Task: estimate the isotropic Eliashberg theory in r2SCAN result for DyPt2Si (Pnma, orthorhombic).
Answer: superconducting temperature by isotropic Eliashberg theory 0.7 K

Q: What does isotropic Eliashberg theory in r2SCAN give for ScTi2N2 (Immm, orthorhombic)?
A: The superconducting temperature by isotropic Eliashberg theory is 3.6 K.

Q: What does isotropic Eliashberg theory in r2SCAN give for La4Ge2Cl3 (P-3m1, trigonal)?
A: The superconducting temperature by isotropic Eliashberg theory is 0.0 K.

Task: estimate the isotropic Eliashberg theory in r2SCAN result for YB2C2 (P4/mbm, tetragonal).
Answer: superconducting temperature by isotropic Eliashberg theory 2.7 K
Measurements on it find a superconducting temperature of 1 K (by heat capacity, on a textured polycrystal).